PET-OMat-S (machine-learned potential) gives Ni3Sn4 (space group C2/m) a V/N of 18.2 A^3/atom. When it is measured, the volume is 17.86 Å³/atom (diffraction).